Computed values

| compound | space group | case | theory | remark | calculated least direct gap [eV] | observed |
|---|---|---|---|---|---|---|
| ulexite (NaCaB₅O₆(OH)₆·5H₂O) | - | - | r2SCAN0 | - | 8.18 | - |
| orthorhombic Rb(H₂SeO₃)(HSeO₃) | No. 19 | - | vdW-DF3-opt2 | - | 4.05 | optical gap 4.84 eV (single crystal, 293 K, optical absorption edge) |
| monoclinic BaSnS₂ | No. 14 | - | r2SCAN0 | - | 3.26 | band gap 2.4 eV (monoclinic) |
| NaCl-type lithium bromide | - | - | rev-vdW-DF2 | - | 4.98 | band gap 7.6 eV |
| monoclinic calcium aluminum silicon nitride (CaAlSiN₃) | No. 9 | - | r2SCAN+D4 | - | 3.85 | CaAlSiN3 (orthorhombic, Cmc21): band gap 4.91 eV |
| wurtzite zinc(II) oxide | No. 186 | - | B3LYP | - | 2.78 | band gap 3.3 eV (adamantine, 300 K) |
| monoclinic Bi₃O₄Cl | No. 15 | geometry optimized with r2SCAN | QSGW | - | 5.10 | - |
| Li2ZnSnSe4 | Pc | on the r2SCAN structure | DD-r2SCANH with spin-orbit coupling | - | 2.99 | band gap 2.0 eV (monoclinic) |
| orthorhombic palladium disulfide | - | - | vdW-DF2 | - | 0.90 | - |
| CdI2-type zirconium(IV) selenide | - | geometry optimized at the r²SCAN+rVV10 level | G0W0 from PBE | - | 2.02 | smallest direct gap 1.61 eV |
| trigonal platinum(IV) selenide (PtSe₂) | No. 164 | - | PBE0 | it relaxed far from the starting structure | 2.43 | - |
| Ruddlesden-Popper Sr2TiO4 | I4/mmm | on the r2SCAN structure | LAK | - | 2.77 | - |